{"compound": "RbIn2TiCl6", "space_group": "R3, No. 146", "system": "-0.75% biaxial strain in the (0001) plane", "method": "DFT (PBEsol)", "net moment [μB/atom]": 0.10}
{"compound": "BeHg3S4", "space_group": "P-43m, No. 215", "system": "at 1 GPa", "method": "r2SCAN meta-GGA", "hole mass (harmonic mean over directions) [m_e]": 0.870, "median energy of the optical transitions [eV]": 4.824}
{"compound": "1:2 ordered perovskite barium cobalt niobate", "system": "+4.5% shear strain between [0001] and [11-20]", "measured": "unstrained Ba3CoNb2O9 (P-3m1): ordered moment = 1.02 μB (for Co, 0.244 K, neutron powder diffraction)", "method": "DFT (PBEsol)", "density of states within about 0.4 eV of the Fermi level [states/eV per atom]": 0.228, "spin polarisation near the Fermi level [%]": -92.66, "largest spin moment on one atom [μB]": 2.577, "energy relative to the unstrained cell [meV/atom]": 5.178, "shear stress [GPa]": 2.900}
{"compound": "CeNiAl", "space_group": "P-62m, No. 189", "system": "on the lattice of CeNiCd", "method": "DFT (PBEsol)", "remark": "doubtful: the average over energy may be far from the value at the Fermi level itself, and can even change the other way", "density of states within about 0.2 eV of the Fermi level [states/eV per atom]": 2.002}
{"compound": "ordered LiAl0.5Ga0.5Se2", "space_group": "I-4, No. 82", "method": "DFT (PBEsol)", "elastic constant C13 [GPa]": 34.62, "elastic constant C33 [GPa]": 52.23, "elastic constant C44 [GPa]": 26.44, "median energy of the optical transitions [eV]": 5.627, "Poisson's ratio (Hill average)": 0.311, "longitudinal speed of sound in a polycrystal [km/s]": 3.997}
{"compound": "Pb4Si3", "space_group": "R3m", "system": "on the lattice of Sn4Si3", "method": "HSE06 hybrid DFT", "calculated band gap [eV]": 0.00}
{"compound": "CaNb2Se6", "space_group": "C2/m, No. 12", "method": "MS-B86bl", "mean electron mass [m_e]": 1.17}
{"compound": "TaNb2MoCo8", "space_group": "P3m1, No. 156", "method": "rev-vdW-DF2", "net moment [μB/atom]": 0.12}
{"compound": "NbMoRuPt", "space_group": "F-43m, No. 216", "method": "DFT (PBEsol)", "volume [Å³/atom]": 15.3}
{"compound": "CoPd5", "space_group": "Cmmm", "system": "at 5 GPa", "method": "r2SCAN meta-GGA", "lattice constant a [Å]": 3.819, "lattice constant b [Å]": 11.53, "lattice constant c [Å]": 3.846, "density [g/cm³]": 11.59, "mean distance to the nearest neighbour [Å]": 2.677, "shortest distance from Co to its first shell of neighbours [Å]": 2.671}
{"compound": "Au3BiSe4", "space_group": "I-42m, No. 121", "method": "vdW-DF-cx", "density of states within about 0.2 eV of the Fermi level [states/eV per atom]": 0.623}
{"compound": "cubic CsFeO2", "method": "PBEsol+SOC", "remark": "not the ground state", "calculated band gap [eV]": 0.00}
{"compound": "Ru2As3N", "space_group": "Pm, No. 6", "method": "HSE06 hybrid DFT", "remark": "doubtful", "calculated band gap [eV]": 0.21}
{"compound": "BaSr2MgSb2O", "space_group": "I4mm, No. 107", "method": "r2SCAN meta-GGA", "mean electron mass [m_e]": 0.15}
{"compound": "ScLaSe3", "space_group": "P2_1/m, No. 11", "method": "HSE06 hybrid DFT", "calculated smallest direct gap [eV]": 1.672, "hole mass (harmonic mean over directions) [m_e]": 0.401, "shear modulus (Hill average) [GPa]": 22.27, "Young's modulus (Hill average) [GPa]": 57.88, "Poisson's ratio (Hill average)": 0.300, "longitudinal speed of sound in a polycrystal [km/s]": 3.903}
{"compound": "SnPbCd2Br4I4", "space_group": "P-1", "system": "+2.25% biaxial strain in the (100) plane, other dimensions held", "method": "r²SCAN+rVV10+SOC", "calculated smallest direct gap [eV]": 2.441}
{"compound": "IrNiCu2", "space_group": "C2/m, No. 12", "system": "+2% biaxial strain in the (100) plane", "method": "r2SCAN meta-GGA", "calculated band gap [eV]": 0.00}
{"compound": "ordered Ta0.5Nb0.5N", "space_group": "P-3m1, No. 164", "system": "+1.5% biaxial strain in the (11-20) plane", "method": "AM05", "remark": "doubtful", "mean Fermi velocity [10⁵ m/s]": 4.518}
{"compound": "Zr2MnCu", "space_group": "P4/mmm, No. 123", "system": "P4/mmm order with 67% unlike pairs", "method": "DFT (PBEsol)", "volume [Å³/atom]": 16.1}
{"compound": "AuNa2AsS4", "space_group": "Pmn2_1, No. 31", "method": "HSE03", "calculated smallest direct gap [eV]": 1.752}
{"compound": "ZrNbGaC", "space_group": "P3m1, No. 156", "method": "HSE06 hybrid DFT", "volume [Å³/atom]": 15.4}
{"compound": "TiN2O6F2", "space_group": "P-3m1", "method": "GW (G0W0@r²SCAN)", "calculated band gap [eV]": 3.11}
{"compound": "C7H10O5", "space_group": "P2_1, No. 4", "system": "at 1 GPa", "method": "PET-MAD-S 1.6+D3(BJ) (machine-learned potential)", "lowest optical phonon at the zone centre (negative if imaginary) [cm⁻¹]": 54.02}
{"compound": "plutonium(III) oxysulfide (Pu2O2S)", "space_group": "P-3m1, No. 164", "system": "+2.4% uniaxial strain along [0001]", "method": "r2SCAN meta-GGA", "largest spin moment on one atom [μB]": 4.953, "energy relative to the unstrained cell [meV/atom]": 4.285, "uniaxial stress, positive in tension [GPa]": 3.389}
{"compound": "Y2Ir2Co", "space_group": "Immm, No. 71", "system": "at 15 GPa", "method": "DFT (PBEsol)", "calculated band gap [eV]": 0.00}
{"compound": "TiNi2Ga", "space_group": "P4/mmm, No. 123", "method": "DFT-LDA", "remark": "without LO-TO splitting", "top optical phonon [cm-1]": 311}
{"compound": "RbAg3I6", "space_group": "Cmmm, No. 65", "system": "at 1.5 GPa", "method": "r2SCAN meta-GGA", "volume [Å³/atom]": 35.4}
{"compound": "HfPt2Se4Te2", "space_group": "Cm, No. 8", "system": "-1% biaxial strain in the (001) plane", "method": "HSE06+D3(BJ)", "calculated smallest direct gap [eV]": 0.674}
{"compound": "ordered CoSi0.5Ge0.5", "space_group": "Cm, No. 8", "method": "MACE-MPA-0 (machine-learned potential)", "volume [Å³/atom]": 12.5}
{"compound": "SrCaSe4", "space_group": "P4/nbm", "method": "revTPSS", "energy of formation [eV/atom]": -1.44}
{"compound": "Be2ZnCd5S8", "space_group": "C2", "method": "MACE-MPA-0 (machine-learned potential)", "energy of formation [eV/atom]": -0.74}
{"compound": "SrZn3Ga", "space_group": "I4mm", "method": "DFT-LDA", "density of states within about 0.2 eV of the Fermi level [states/eV per atom]": 0.457}